M-YTaO4 (C2/c, No. 15), (010) surface, 16.6 Å thick layer by revTPSS → conduction band minimum below the vacuum level 3.41 eV
chalcopyrite AgGaSe2, (110) surface, 4.2 Å thick layer by DFT-PBEsol → conduction band minimum below the vacuum level 3.81 eV
Pb3Sn2S2Se3 (R-3m), (11-20) surface, 8.6 Å film by DFT-PBEsol → conduction band minimum below the vacuum level 3.68 eV
orthorhombic GeS (Pnma, No. 62), freestanding sheet, layer count 1 by DFT (LDA) → conduction band minimum below the vacuum level 3.64 eV [measured: GeS (Pnma): electron affinity = 4.11 eV (photoemission ionisation energy minus band gap)]
zinc-blende AlP, (110) surface, 7.7 Å thick layer by DFT-PBE → conduction band minimum below the vacuum level 4.39 eV
Al3P2As (Imm2, No. 44), (010) surface, 17.8 Å thick layer by DFT-PBE → conduction band minimum below the vacuum level 4.47 eV
Hf3S4Se2, freestanding sheet by hybrid DFT (HSE06) → conduction band minimum below the vacuum level 4.79 eV
rutile-type SiO2, (110) surface, 8.9 Å thick layer by HSE06@PBE → conduction band minimum below the vacuum level 3.52 eV [measured: SiO2 (amorphous): electron affinity = 0.9 eV (300 K, approximate)]
ilmenite-type MgSiO3, (0001) surface, 9.2 Å thick layer by PBE+D3 → conduction band minimum below the vacuum level 1.10 eV
Au2O3 (Fdd2), (010) surface, 13.0 Å film by DFT-PBE → conduction band minimum below the vacuum level 6.32 eV
ordered W0.5Mo0.5S2 (Cm, No. 8), freestanding sheet, layer count 1 by optB88-vdW → conduction band minimum below the vacuum level 4.39 eV
PbO, freestanding sheet by RPBE → conduction band minimum below the vacuum level 1.52 eV
CdGeAs2, (110) film, about 8 Å thick (on the ordered crystal's own axes) by DFT (r2SCAN) → conduction band minimum below the vacuum level 4.39 eV
In6TeSe2S3 (Cm), sheet, 2 layers by PBE+D3(BJ) (remark: doubtful) → conduction band minimum below the vacuum level 4.95 eV
ordered Cd0.5Mg0.5S0.5Se0.5 (R3m, No. 160), (11-20) surface, 8.3 Å thick layer by DFT-PBEsol → conduction band minimum below the vacuum level 3.97 eV
AlAs, (110) slab, ca. 14 Å thick by PBEsol+D3(BJ) → conduction band minimum below the vacuum level 4.61 eV
TiO2(B) (C2/m, No. 12), (100) surface, 11.5 Å thick layer by PBEsol+U → conduction band minimum below the vacuum level 4.03 eV [measured: TiO2 (rutile, P42/mnm): electron affinity = 3.9 eV (approximate)]
ZrGeO4 (I-4m2, No. 119), (100) surface, 5.7 Å thick layer by hybrid DFT (HSE06) → conduction band minimum below the vacuum level 3.19 eV
2H-MoTe2 (P63/mmc), sheet, 4 layers by rev-vdW-DF2 → conduction band minimum below the vacuum level 4.19 eV [measured: MoTe2 (P63/mmc): electron affinity = 4.14 eV (film, 5.6 nm, UPS valence edge combined with the Tauc gap)]
wurtzite GaN (P63mc), (10-10) surface, 5.6 Å film by DFT-PBE → conduction band minimum below the vacuum level 3.91 eV [measured: electron affinity = 4.06 eV ((10-10) face, scanning tunnelling spectroscopy in vacuum)]
GaAs, (10-10) film, about 10 Å thick, with P for the outermost As by DFT-PBE → conduction band minimum below the vacuum level 3.96 eV
ZrO2 (P42/nmc, No. 137), (100) surface, 9.0 Å thick layer by revTPSS → conduction band minimum below the vacuum level 1.91 eV [measured: ZrO2 (phase not stated): electron affinity = 2.07 eV]
ordered SrHf0.5Ti0.5O3 (I4/m, No. 87), (100) surface, 8.3 Å thick layer by DFT (LDA) → conduction band minimum below the vacuum level 3.41 eV
SiGe3H, freestanding sheet, chlorine replacing the outermost hydrogen by hybrid DFT (HSE06) → conduction band minimum below the vacuum level 5.26 eV
InScO3 (R3c, No. 161), (11-20) surface, 5.4 Å thick layer by DFT-PBEsol → conduction band minimum below the vacuum level 3.81 eV
2H-GaSb, (10-10) surface, 11.2 Å thick layer by DFT (r2SCAN) → conduction band minimum below the vacuum level 4.03 eV [measured: GaSb (cubic, F-43m): electron affinity = 4.06 eV (300 K)]
CdHg2Te3 (Imm2), (010) surface, 13.8 Å film by HSE06+D3(BJ) → conduction band minimum below the vacuum level 4.20 eV
MoSeS (C2/m, No. 12), freestanding sheet, 2-layer slab by DFT (LDA) → conduction band minimum below the vacuum level 4.33 eV
cubic V4GaS8, (001) surface, 4.8 Å thick layer by DFT (r2SCAN) (remark: doubtful) → conduction band minimum below the vacuum level 5.05 eV
wurtzite InP (P63mc, No. 186), (11-20) surface, 6.3 Å thick layer by DFT-PBE → conduction band minimum below the vacuum level 4.17 eV [measured: InP (F-43m): electron affinity = 4.4 eV (approximate value)]
ferroelectric LiTaO3, (11-20) surface, 7.8 Å thick layer by r²SCAN+rVV10 → conduction band minimum below the vacuum level 3.75 eV
In5AlTe6, freestanding sheet by rSCAN (remark: doubtful) → conduction band minimum below the vacuum level 3.72 eV